Calculated properties

We ran r²SCAN on tetragonal ZnBeS2 (space group P-4m2) and found that its ordinary refractive index is 2.274 and its refractive index for polarisation parallel to the c-axis is 2.299. When ferroelectric sodium nitrite is calculated with r²SCAN, the n (E ∥ a) is 1.348, the refractive index for light polarized along the b axis is 1.636 and the refractive index for polarisation parallel to the c-axis is 1.439. In the lab, it shows a refractive index of 1.4036 (single crystal, at 1065 nm, middle principal value) and a refractive index of 1.4125 (single crystal, along c, minimum deviation). We ran r2SCAN and r2SCAN+rVV10 on triclinic CAs2O5 (space group P1) and found that its refractive index n for polarisation along θ = 61° from z, φ = 168° from x is 1.706, its refractive index n for polarisation along θ = 56° from z, φ = −80° from x is 1.803 and its refractive index n for polarisation along θ = 48° from z, φ = 48° from x is 1.918. When orthorhombic BaCaMgSbAs (space group Cmc21) is calculated with r²SCAN, the n (E ∥ a) is 2.938, the refractive index for light polarized along the b axis is 2.944 and the refractive index for polarisation parallel to the c-axis is 2.874. We ran r²SCAN on rhombohedral Mg2AlSbO6 (space group R3) and found that its ordinary refractive index is 1.838 and its refractive index for polarisation parallel to the c-axis is 1.838. We ran r²SCAN on C3H5N5O3Zn (space group Cc) and found that its refractive index for polarisation parallel to the c-axis is 1.530, its refractive index for light polarized along the b axis is 1.710 and its refractive index n for polarisation along θ = 66° from z, φ = 0° from x is 1.766. We ran r²SCAN on BiCuMo2O8 (space group P1) and found that its refractive index n for polarisation along θ = 30° from z, φ = −89° from x is 2.375, its refractive index n for polarisation along θ = 78° from z, φ = 24° from x is 2.786 and its refractive index n for polarisation along θ = 64° from z, φ = 121° from x is 2.958. We ran r²SCAN on orthorhombic La3AlO6 (space group Cmc21) and found that its n (E ∥ a) is 1.981, its refractive index for light polarized along the b axis is 1.963 and its refractive index for polarisation parallel to the c-axis is 1.976. We ran r²SCAN on defect chalcopyrite ZnGa2S4 (space group I-4) and found that its ordinary refractive index is 2.340 and its refractive index for polarisation parallel to the c-axis is 2.362. When monoclinic ordered Sn0.75Ge0.25Se (space group Pm) is calculated with r²SCAN, the refractive index n for polarisation along θ = 65° from z, φ = 180° from x is 3.707, the refractive index n for polarisation along θ = 25° from z, φ = 0° from x is 3.817 and the refractive index for light polarized along the b axis is 3.975. When CdSiAsP (space group I212121) is calculated with r²SCAN, the n (E ∥ a) is 3.234, the refractive index for light polarized along the b axis is 3.244 and the refractive index for polarisation parallel to the c-axis is 3.209. We ran r²SCAN on hexagonal La3AuGeS7 (space group P63) and found that its ordinary refractive index is 2.649 and its refractive index for polarisation parallel to the c-axis is 2.630. We ran r²SCAN on monoclinic KLaGeS4 (space group P21) and found that its refractive index n for polarisation along θ = 3° from z, φ = 0° from x is 1.960, its refractive index for light polarized along the b axis is 2.192 and its refractive index n for polarisation along θ = 87° from z, φ = 180° from x is 2.232. We ran r²SCAN on rhombohedral Li7NbO6 (space group R3) and found that its ordinary refractive index is 1.825 and its refractive index for polarisation parallel to the c-axis is 1.872. We ran r²SCAN on metanatrolite (Na2Al2Si3O10) (space group C2) and found that its refractive index n for polarisation along θ = 39° from z, φ = 180° from x is 1.543, its refractive index n for polarisation along θ = 51° from z, φ = 0° from x is 1.545 and its refractive index for light polarized along the b axis is 1.553. When Se2S (space group P1) is calculated with r2SCAN and r2SCAN+rVV10, the refractive index n for polarisation along θ = 42° from z, φ = −2° from x is 2.099, the refractive index n for polarisation along θ = 88° from z, φ = −94° from x is 2.279 and the refractive index n for polarisation along θ = 48° from z, φ = 175° from x is 2.892. We ran r²SCAN on stillwellite-type BaBAsO5 and found that its ordinary refractive index is 1.705 and its refractive index for polarisation parallel to the c-axis is 1.736. When wurtz-stannite Cu2MgSiS4 is calculated with r²SCAN, the n (E ∥ a) is 2.405, the refractive index for light polarized along the b axis is 2.473 and the refractive index for polarisation parallel to the c-axis is 2.486. When monoclinic CaLaMgNbO6 (space group Cm) is calculated with r²SCAN, the refractive index for light polarized along the b axis is 2.074, the refractive index n for polarisation along θ = 70° from z, φ = 0° from x is 2.081 and the refractive index n for polarisation along θ = 20° from z, φ = 180° from x is 2.113. When Li4TaNb3O12 (space group R3) is calculated with r²SCAN, the ordinary refractive index is 2.217 and the refractive index for polarisation parallel to the c-axis is 2.179. When orthorhombic ordered Cd0.25Zn0.75O (space group Pmn21) is calculated with r²SCAN, the n (E ∥ a) is 2.234, the refractive index for light polarized along the b axis is 2.231 and the refractive index for polarisation parallel to the c-axis is 2.234. We ran r²SCAN on trigonal ordered InSe0.5S0.5 (space group P3m1) and found that its ordinary refractive index is 2.612 and its refractive index for polarisation parallel to the c-axis is 2.356. We ran r²SCAN on tetragonal ordered AgGa0.5Al0.5Te2 (space group I-4) and found that its ordinary refractive index is 2.950 and its refractive index for polarisation parallel to the c-axis is 2.943. When hexagonal copper thiocyanate (space group P63mc) is calculated with r²SCAN, the ordinary refractive index is 1.938 and the refractive index for polarisation parallel to the c-axis is 2.500.